normal spinel Al2MgO4 (uniaxial strain ε = +2.4% along [111]) was studied in LDA, where its atomic volume equals 9 Å^3/atom. As measured, unstrained Al2MgO4 (Fd-3m) has a volume of 9.45 Å³/atom (diffraction). Within WC, Mg4S2SeTe in Amm2 is found to have an atomic volume of 26 Å^3/atom. delta-AuSn in P63/mmc (-1.2% biaxial strain in the (0001) plane) was studied in PBEsol, where its atomic volume equals 22 Å^3/atom. Experimentally, unstrained AuSn (P63/mmc) has a volume of 22.35 Å³/atom (diffraction). rhombohedral CInMo2 in No. 160 was studied in r²SCAN, where its atomic volume equals 15 Å^3/atom. Within HSE06, omega-Nb in P6/mmm (+3% uniaxial strain along [1-100]) is found to have an atomic volume of 18 Å^3/atom. In experiments on unstrained Nb (Im-3m), the volume is 18.07 Å³/atom (diffraction). Sc2HfN3 in I4/mmm was studied in HSE06, where its atomic volume equals 11 Å^3/atom. WP2 in Cmc21 (+2% biaxial strain in the (100) plane) was studied in HSEsol+SOC, where its atomic volume equals 15 Å^3/atom. Experiment gives unstrained WP2 (Cmc21) a volume of 14.64 Å³/atom (diffraction). Within WC, Sr2ZnCuAs2 in P-6m2 is found to have an atomic volume of 23 Å^3/atom. orthorhombic Pt5V in No. 65 was studied in BEEF-vdW, where its atomic volume equals 15 Å^3/atom. Within r²SCAN+rVV10, scheelite-type CaMoO4 in I41/a is found to have an atomic volume of 13 Å^3/atom. When CaMoO4 (I41/a) is measured, the volume is 12.98 Å³/atom (diffraction). Within PBEsol, orthorhombic MgO4Zn3 in No. 63 is found to have an atomic volume of 12 Å^3/atom. triclinic AuClSe in No. 2 was studied in r²SCAN+D3(BJ), where its atomic volume equals 26 Å^3/atom. Ca2Pb3O8 in C2/m (at 10 GPa) was studied in r²SCAN+rVV10, where its atomic volume equals 14 Å^3/atom. tetragonal CaO6Ta2 in No. 123 was studied in PET-OMat-S (machine-learned potential), where its atomic volume equals 14 Å^3/atom. When CaO6Ta2 (Pnma) is measured, the volume is 12.41 Å³/atom (diffraction). Within OFR2, ScAuAg in I4mm is found to have an atomic volume of 18 Å^3/atom. Within r²SCAN+rVV10, Ta2VMnCo2 in C2/m (remark: doubtful) is found to have an atomic volume of 13 Å^3/atom.